{"compound": "ordered Ge0.25Si0.75", "space_group": "Fmm2", "system": "+1% biaxial strain in the (100) plane", "method": "Tersoff (force field)", "volume per atom [A^3/atom]": 22.3}
{"compound": "ordered Hf0.5Zr0.5NbO4", "space_group": "P2", "system": "on the lattice of HfZrTi2O8", "method": "r2SCAN", "remark": "doubtful", "density of states N(E) averaged over approximately E_F ± 0.4 eV [states/eV per atom]": 0.489}
{"compound": "FeCoPtNi", "space_group": "Pmmm", "system": "+1.5% shear strain between [010] and [100]", "method": "PBEsol", "net magnetic moment μ [μB/atom]": 1.40, "measured": "unstrained Fe0.25Co0.25Ni0.25Pt0.25 (alloy, Fm-3m): saturation moment per atom 1.456 μB (50 K, isothermal magnetization curve)"}
{"compound": "LaYAl2O6", "space_group": "I-42m", "system": "+0.8% uniaxial strain along [100]", "method": "HSE06@PBE", "calculated minimum direct band gap [eV]": 5.477}
{"compound": "ordered W0.5Mo0.5S3", "space_group": "P4/mmm", "method": "PET-OMAD-S (machine-learned potential)", "volume per atom [A^3/atom]": 24.9}
{"compound": "hcp titanium", "system": "+0.75% uniaxial strain along [0001]", "method": "PBE", "lowest q = 0 optical phonon frequency ν_opt (minus sign if imaginary) [cm^-1]": 130.6}
{"compound": "PbO2 (plumbic oxide)", "space_group": "P4_2/mnm", "method": "PW91", "volume per atom [A^3/atom]": 16.2, "measured": "volume 13.87 Å³/atom (diffraction)"}
{"compound": "Mo3ReS8", "space_group": "Pmm2", "system": "-0.5% uniaxial strain along [100]", "method": "PBE+D3(BJ)", "a [Å]": 3.117, "b [Å]": 12.05, "cell parameter along the c axis [Å]": 5.455, "crystallographic density D_x [g/cm³]": 5.920, "mean distance to the closest neighbouring atom [Å]": 2.390, "minimum first-shell distance around Mo [Å]": 2.395}
{"compound": "w-boron nitride", "system": "+1.5% biaxial strain in the (10-10) plane, other dimensions held", "method": "HSE06+D3(BJ)", "calculated minimum direct band gap [eV]": 9.803, "measured": "BN (hexagonal (layered), P63/mmc): smallest direct gap 6.42 eV (film, 300 K, photocurrent excitation spectroscopy)"}
{"compound": "Pt", "space_group": "Fm-3m", "method": "PBEsol", "C44 [GPa]": 80.51, "VRH Poisson's ratio": 0.391, "v_L (polycrystal) [km/s]": 4.200, "speed of sound (shear waves, polycrystal) [km/s]": 1.774, "Debye temperature Θ_D from the average sound velocity [K]": 242.1, "measured": "C44 76.5 GPa (fcc), Poisson's ratio 0.39 (298 K, annealed), longitudinal speed of sound 4.131 km/s (298 K, quasi-isotropic), transverse speed of sound 1.67 km/s (polycrystal, 293 K), Debye temperature 225 K (average value)"}
{"compound": "half-Heusler LiInSn", "method": "PBEsol", "lowest q = 0 optical phonon frequency ν_opt (minus sign if imaginary) [cm^-1]": 149.0}
{"compound": "MgAg2GeTe4", "space_group": "I-4", "system": "-2.4% biaxial strain in the (001) plane", "method": "PBEsol", "a [Å]": 6.150, "cell parameter along the c axis [Å]": 12.86, "crystallographic density D_x [g/cm³]": 5.619, "mean distance to the closest neighbouring atom [Å]": 2.659, "minimum first-shell distance around Ge [Å]": 2.612, "longest Ge bond length in the first coordination shell [Å]": 2.612}
{"compound": "Zn2SSe", "space_group": "P-4m2", "method": "PBE", "volume per atom [A^3/atom]": 21.8}
{"compound": "HgSnCl4", "system": "ultrathin sheet", "method": "PBEsol", "E_vac − E_CBM [eV]": 5.08}
{"compound": "Al2Cu", "space_group": "P-3m1", "system": "+0.5% uniaxial strain along [1-100]", "method": "revPBE", "calculated E_gap [eV]": 0.00, "measured": "unstrained Al2Cu (Al2Cu type, I4/mcm): band gap 0 eV (a metal, no gap)"}
{"compound": "L12 Pt3Ga", "method": "PBEsol", "bulk modulus B_0 [GPa]": 249}